First-principles data

Formula  Symmetry  Case  Theory  Remark  Result  experiment
trigonal Rb$_{3}$BrF$_{2}$  P$\bar{3}$m1  -  HSE06  -  calculated E$_{g}$ (direct) 5.16 eV  -
orthorhombic Ba$_{2}$LaGaO$_{5}$  Ama2  -  r2SCAN  -  density 6.39 g/cm³; decomposition energy (negative if stable) -18 meV atom⁻¹; atomisation energy per atom 5.75 eV per atom  -
orthorhombic ordered Hf$_{0.5}$Zr$_{0.5}$  Pnma  -  r2SCAN  -  magnetic moment 0.00 μB/atom  -
orthorhombic YGa  Cmcm  -  r2SCAN  -  solar-weighted absorptance of a planar surface 52 %; plasmonic quality factor −ε$_{1}$/ε$_{2}$ at 555 nm 0.00; reflectance at 555 nm 47 %; T$_{vis}$ (daylight, 10 nm thick film) 35 %; reflectance contrast between polarisations at 555 nm 12 points  -
orthorhombic BaSbO$_{2}$I  Cmcm  -  r2SCAN+rVV10  -  mean atomic volume 24.1 Å3/atom  -
cubic Au$_{2}$ZrAl  Fm$\bar{3}$m  -  r2SCAN, from the optical spectrum  -  Drude plasma frequency 5.49 eV  -
tetragonal SrCuSeF  P4/nmm  -  HSE06  -  calculated bandgap 2.42 eV  SrCuSeF (P4/nmm): optical gap = 2.8 eV (at an unstated temperature, by optical transmission, on a film)
NaSbTe2  R-3m  -  DD-r2SCANH with spin-orbit coupling  -  calculated bandgap 1.02 eV  NaSbTe2 (alloy, Fm-3m): band gap = 0.47 eV
tetragonal RbLiP  I4/mmm  -  HSE06  -  calculated bandgap 0.42 eV  -
Heusler Pd2HfSn  Fm-3m  -  r2SCAN  -  bandwidth of hyperbolic dispersion 0.00 eV; C* 12; perceptual lightness L* 75; CIELAB red–green component 1; CIELAB yellow-blue coordinate b* 12; lowest of the three principal plasma energies 4.34 eV  -
monoclinic Pb$_{2}$(CO$_{3}$)F$_{2}$  Cm  -  HSE06  -  calculated bandgap 4.77 eV  -
tetragonal Sr$_{2}$CuCoO$_{5}$  I4mm  -  HSE06  -  calculated bandgap 0.00 eV  -
monoclinic WMo$_{2}$S$_{6}$  Cm  -  r2SCAN+D4  -  magnetic moment 0.00 μB/atom  -
monoclinic K$_{2}$Mo$_{3}$O$_{10}$  C2/c  -  r2SCAN+rVV10  -  formation energy from the elements -2.22 eV per atom  -
orthorhombic TiNF  Pbcm  -  r2SCAN  -  density 4.31 g/cm³; decomposition energy (negative if stable) 24 meV atom⁻¹; atomisation energy per atom 5.94 eV per atom  -
rhombohedral SrMgBiH  R$\bar{3}$m  -  PBEsol  -  formation energy from the elements -0.58 eV per atom  -
tetragonal CaYPS  P4/mmm  -  HSE06  -  formation energy from the elements -2.03 eV per atom  -
LuSi  Cmcm  -  r2SCAN, for the best-conducting or the mean polarisation  -  energy of the first plasmon for the polarisation of highest conductivity or averaged over polarisations 16.05 eV  -
cubic PdSeS  P2$_{1}$3  wavelength: 633, thickness: 10  r2SCAN, for the best-conducting or the mean polarisation  -  energy of the first plasmon for the polarisation of highest conductivity or averaged over polarisations 1.71 eV  -
tetragonal Rb$_{2}$GeCl$_{2}$F$_{4}$  I4/mmm  -  r2SCAN  -  calculated bandgap 5.14 eV  -
LuRh3B2  P6/mmm  -  r2SCAN+rVV10  -  D(E$_{F}$) 0.354 per eV per atom  -
tetragonal YCo$_{2}$B$_{2}$  I4/mmm  -  r2SCAN  -  density 6.45 g/cm³; decomposition energy (negative if stable) -48 meV atom⁻¹; atomisation energy per atom 5.72 eV per atom; D(E$_{F}$) 0.30 per eV per atom  -
orthorhombic Li$_{2}$ZnGe$_{3}$  Pna2$_{1}$  compare: mixture  PBEsol  -  E$_{g}$ (PBEsol) 0.00 eV  -
CrSBr  Pmmn  -  r2SCAN+rVV10  -  electron DOS mass 3.46 m₀; m*$_{e}$ along the lightest axis 0.23 m₀; effective electron mass m$_{n}$* in the direction of largest mass 33.4 m₀; energy separation to the next conduction band at the CBM 0.00 eV; density of states effective mass of holes m$_{dh}$ 0.87 m₀; m$_{h}$* along the lightest direction 0.50 m₀  -
monoclinic BiScO$_{3}$  C2/c  -  HSE06, of the electrons alone, at long wavelengths  -  Δn 0.092; refr. index 2.197  -
monoclinic MgBe$_{4}$S$_{5}$  P2$_{1}$  -  r2SCAN  without LO-TO splitting  maximum zone-center phonon frequency (no LO-TO splitting) 603 1/cm  -
orthorhombic Te$_{2}$Cl  Cmcm  -  an independent-particle absorption spectrum (r2SCAN+D4, shifted to HSE06's gap)  -  independent-particle electronic dielectric constant 18.11; long-wavelength birefringence in the independent-particle approximation 1.523; n(0) (IPA) 4.26; calculated absorption onset relative to the band gap 0.11 eV  -
C49 TiSi2  Cmcm  -  PBEsol  -  resistivity of a square wire of width 8 nm at 300 K 29.7 micro-ohm cm  -
trigonal K$_{2}$Na$_{2}$B$_{3}$N$_{3}$  P321  -  r2SCAN  -  mean atomic volume 29.6 Å3/atom  -
Ga3Al2P3S3  Pmm2  -  r2SCAN  -  electron DOS mass 0.53 m₀; m*$_{e}$ along the lightest axis 0.40 m₀; effective electron mass m$_{n}$* in the direction of largest mass 0.75 m₀; energy separation to the next conduction band at the CBM 0.22 eV; density of states effective mass of holes m$_{dh}$ 3.28 m₀; m$_{h}$* along the lightest direction 0.46 m₀  -
tetragonal Na$_{3}$Ra$_{5}$Pt  I4mm  -  r2SCAN  -  formation energy from the elements -0.21 eV per atom  -
Cu3Cd4Ga  I4/mcm  -  r2SCAN  -  formation energy from the elements 0.05 eV per atom  -